DFT results

* orthorhombic YMoFe₁₁ in Imm2, orthorhombic: r2SCAN meta-GGA mean atomic volume 13.4 A^3/atom
* monoclinic Ca₅P₈ in C2/m, monoclinic: r2SCAN meta-GGA mean atomic volume 22.5 A^3/atom
* orthorhombic Ba₂SrThTe₇ in Imm2, orthorhombic: HSE06 hybrid DFT mean atomic volume 37.9 A^3/atom
* LaCoGeN in P4/nmm: r2SCAN meta-GGA mean atomic volume 15.9 A^3/atom
* V6O5F19 in Cm: r2SCAN+U+rVV10 mean atomic volume 11.9 A^3/atom
* monoclinic CuNbO₃ in C2/m, monoclinic: r2SCAN meta-GGA mean atomic volume 13.8 A^3/atom; vs experimental value: volume = 13.54 Å³/atom (diffraction)
* rhombohedral MnPd₄Al₃ in R3̄m, rhombohedral: r2SCAN meta-GGA mean atomic volume 14.4 A^3/atom
* triclinic GaV₂O₅ in P1̄, triclinic: r2SCAN+U mean atomic volume 10.3 A^3/atom
* wurtzite zinc telluride: r2SCAN meta-GGA mean atomic volume 28.6 A^3/atom; vs experimental value: volume = 27.59 Å³/atom (diffraction)
* Ba2AgInP2F2 in P-4m2: HSE06 hybrid DFT mean atomic volume 22.1 A^3/atom
* rhombohedral molybdenum(III) fluoride in R3̄c, rhombohedral: HSE06 hybrid DFT mean atomic volume 15.7 A^3/atom; vs experimental value: volume = 14.10 Å³/atom (diffraction)
* tetragonal Zn₅SeS₄ in I4̄m2, tetragonal: r2SCANh mean atomic volume 20.2 A^3/atom
* monoclinic Mn₂Fe₃Al₄ in C2/m, monoclinic: r2SCAN meta-GGA mean atomic volume 12.9 A^3/atom
* cubic LaRhTe in F4̄3m, cubic: r2SCANh mean atomic volume 25.4 A^3/atom
* Er2S3 in Pnma: HSE06 hybrid DFT mean atomic volume 20.8 A^3/atom; vs experimental value: Er2S3 (P21/m): volume = 22.95 Å³/atom (diffraction)
* tetragonal Nb₃Au₂ in I4/mmm, tetragonal: r2SCAN meta-GGA mean atomic volume 17.7 A^3/atom; vs experimental value: volume = 17.34 Å³/atom (diffraction)
* MgAl2Te4 in I-4: r2SCAN+rVV10 mean atomic volume 32.2 A^3/atom
* CaIrF6 in R-3: r2SCAN meta-GGA mean atomic volume 14.9 A^3/atom
* orthorhombic Ti₂NiRh₅ in Pbam, orthorhombic: r2SCAN meta-GGA mean atomic volume 13.6 A^3/atom
* trigonal Zn₃MnS₄ in P3m1, trigonal: HSEsol mean atomic volume 19.9 A^3/atom
* orthorhombic BaPt₅Ge₂ in Immm, orthorhombic: r2SCAN meta-GGA mean atomic volume 18.4 A^3/atom
* YbAs in Fm-3m: r2SCAN meta-GGA mean atomic volume 24.1 A^3/atom; vs experimental value: volume = 23.12 Å³/atom (diffraction)
* TaNiB2 in Pnma: r2SCAN meta-GGA mean atomic volume 9.5 A^3/atom; vs experimental value: volume = 9.58 Å³/atom (diffraction)
* Ag2CdSiO4 in I-4: r2SCAN meta-GGA mean atomic volume 13.3 A^3/atom